First-principles data

compound, space group, case, functional, remark, result, experiment
orthorhombic ordered NiGe0.5Si0.5, "Pmc21, No. 26", biaxially strained by +3% in the (010) plane, DFT (PBEsol), -, lattice constant a 3.523 Å; lattice constant b 5.438 Å; lattice constant c 5.335 Å; density 7.086 g/cm³; mean distance to the nearest neighbour 2.312 Å; shortest distance from Ge to its first shell of neighbours 2.337 Å, -
monoclinic H4MnO2Br2, "C2/m, No. 12", +1% uniaxial strain parallel to [010], DFT (r2SCAN), not the ground state, lattice constant a 7.756 Å; lattice constant b 8.969 Å; lattice constant c 3.880 Å; density 3.130 g/cm³; mean distance to the nearest neighbour 1.414 Å; shortest distance from O to its first shell of neighbours 0.976 Å, "unstrained H4MnO2Br2 (CoCl2·2H2O type, monoclinic, C2/m): density 3.102 g/cm³ (298 K, X-ray density)"
hexagonal LaNi4B, "P6/mmm, No. 191", -, DFT (PBE), -, lattice constant a 5.089 Å; lattice constant c 6.998 Å, "a = 5.232, c = 7.036 Å (diffraction)"
orthorhombic Ta2NbSi6, "C222, No. 21", -, DFT (r2SCAN), -, lattice constant a 4.786 Å; lattice constant b 8.290 Å; lattice constant c 6.563 Å; density 7.951 g/cm³; mean distance to the nearest neighbour 2.568 Å; shortest distance from Ta to its first shell of neighbours 2.604 Å, -
orthorhombic AgFeO2, "Cmcm, No. 63", +3% uniaxial strain parallel to [100], DFT (PBE), -, lattice constant a 3.110 Å; lattice constant b 5.332 Å; lattice constant c 12.41 Å; density 6.315 g/cm³; mean distance to the nearest neighbour 2.062 Å; shortest distance from O to its first shell of neighbours 2.050 Å, "unstrained AgFeO2 (delafossite, R-3m): density 6.39 g/cm³ (single crystal, Berman balance in toluene)"
monoclinic ordered GaAs0.25Sb0.75, "Cm, No. 8", -, DFT (r2SCAN), -, lattice constant a 14.10 Å; lattice constant b 4.263 Å; lattice constant c 7.371 Å; density 5.475 g/cm³; mean distance to the nearest neighbour 2.557 Å; β of the conventional cell 100.1 °, -
monoclinic FeNi4, "C2/m, No. 12", +1.6% uniaxial strain parallel to [100], DFT (PBE), -, lattice constant a 8.429 Å; lattice constant b 2.488 Å; lattice constant c 6.143 Å; density 8.665 g/cm³; mean distance to the nearest neighbour 2.487 Å; shortest distance from Fe to its first shell of neighbours 2.488 Å, "unstrained Fe0.2Ni0.8 (alloy, fcc, Fm-3m): density 8.65 g/cm³ (298 K)"
Ti3VC2N2, R3m, -1.5% biaxial strain in the (0001) plane, DFT (PBEsol), -, lattice constant a 2.936 Å; lattice constant c 29.41 Å; density 5.593 g/cm³; mean distance to the nearest neighbour 2.080 Å; shortest distance from Ti to its first shell of neighbours 2.071 Å; longest distance from Ti to its first shell of neighbours 2.120 Å, -
tetragonal Pb2SnTiO6, "P4mm, No. 99", external pressure of 3 GPa, DFT (PBEsol), -, lattice constant a 3.976 Å; lattice constant c 8.072 Å; density 8.811 g/cm³; mean distance to the nearest neighbour 2.076 Å; shortest distance from Sn to its first shell of neighbours 1.999 Å; longest distance from Sn to its first shell of neighbours 2.196 Å, -
trigonal CdHgZnTe3, "P3m1, No. 156", biaxially strained by -1.2% in the (0001) plane, DFT (PBEsol), -, lattice constant a 4.440 Å; lattice constant c 11.13 Å; density 6.654 g/cm³; mean distance to the nearest neighbour 2.709 Å; shortest distance from Zn to its first shell of neighbours 2.624 Å; longest distance from Zn to its first shell of neighbours 2.682 Å, -
Mo2Co, Fm-3m, at 1.5 GPa, DFT-LDA, -, lattice constant a 5.622 Å; density 9.377 g/cm³; mean distance to the nearest neighbour 2.434 Å; shortest distance from Mo to its first shell of neighbours 2.434 Å; longest distance from Mo to its first shell of neighbours 2.434 Å; change in volume -0.610 %, -
monoclinic CrMnB8, "C2/m, No. 12", -, DFT (PBEsol), -, lattice constant a 7.146 Å; lattice constant b 2.878 Å; lattice constant c 7.136 Å; density 4.425 g/cm³; mean distance to the nearest neighbour 1.786 Å; β of the conventional cell 98.53 °, -
MoS2, -, freestanding sheet, DFT (PBEsol), -, lattice constant a 3.130 Å; lattice constant b 5.653 Å; mean distance to the nearest neighbour 2.397 Å; height between the outermost atoms 3.452 Å; shortest distance from S to its first shell of neighbours 2.370 Å; longest distance from S to its first shell of neighbours 2.487 Å, -
hexagonal RbC8, "P6/mmm, No. 191", +1% uniaxial strain parallel to [0001], DFT-LDA, -, lattice constant a 4.932 Å; lattice constant c 5.564 Å; density 2.571 g/cm³; mean distance to the nearest neighbour 1.613 Å; shortest distance from C to its first shell of neighbours 1.423 Å; longest distance from C to its first shell of neighbours 1.424 Å, -
trigonal Ta5VC6, "P-3m1, No. 164", -, DFT (PBE), -, lattice constant a 3.141 Å; lattice constant c 15.29 Å; density 13.06 g/cm³; mean distance to the nearest neighbour 2.209 Å; shortest distance from C to its first shell of neighbours 2.156 Å; longest distance from C to its first shell of neighbours 2.240 Å, -
DyCr5Fe2Cu5, Imm2, -, DFT (PBE), -, lattice constant a 4.818 Å; lattice constant b 8.400 Å; lattice constant c 8.501 Å, -